Calculated properties

GGA-PBEsol run on In8PAs3Sb4 (R3m) finished: heat of formation = -0.1 eV per atom
r²SCAN run on Mg4PbSeTe4 (I4/mmm, tetragonal) (remark: doubtful) finished: relative permittivity εr (electronic contribution, averaged over directions) = 9.521, long-wavelength refractive index n∞ averaged over polarisation directions = 3.086
LDA run on niobium, -2% biaxial strain in the (001) plane finished: average volume per atom = 17 Å³ per atom; vs measured: unstrained Nb (Im-3m): volume 17.98 Å³/atom (diffraction)
LDA run on CHf3N3Ti (Pm-3m, cubic) finished: bulk modulus B = 296 GPa
vdW-DF-cx run on Tl2ThSnS4 (P2/m) finished: electron effective mass m* = 0.35 m0
HSE run on As2BiCsZn4 (P4/mmm, tetragonal), +2% uniaxial strain along [001], other dimensions held (remark: doubtful) finished: calculated Eg = 0.2 eV
HSE run on HgBr3 (C2) (remark: doubtful: it relaxed to a cell whose proportions differ from the given one's by over 8%) finished: calculated smallest direct gap = 3.245 eV
r2SCAN+D3(BJ)-ATM run on CsAgBr2 (P4/nmm) finished: minimum optical phonon frequency ω_min at the Γ point (imaginary modes negative) = 24.66 cm^-1, relative permittivity εr (electronic contribution, averaged over directions) = 3.311, long-wavelength refractive index n∞ averaged over polarisation directions = 1.820, double refraction (ne − no) = -0.045
HSE run on A15 vanadium-gallium (Pm-3n, cubic), +5.4% shear strain between [110] and [001] (remark: doubtful: the cells may differ in a second way, such as a distortion that only some of them made, so their differences needn't come from the stated change; without LO-TO splitting) finished: top zone-centre optical mode = 273 cm^-1
AM05 run on MnRb2S4Sn (I-42m, tetragonal) finished: net spin moment = 0.0 μB/atom
PET-OMAD-S (machine-learned potential) run on MgPb3S2Se2 (Pmm2) (remark: without LO-TO splitting) finished: top zone-centre optical mode = 204 cm^-1
r²SCAN run on beryllium oxide (P42/mnm, tetragonal) finished: average volume per atom = 7 Å³ per atom; vs measured: volume 6.97 Å³/atom (diffraction)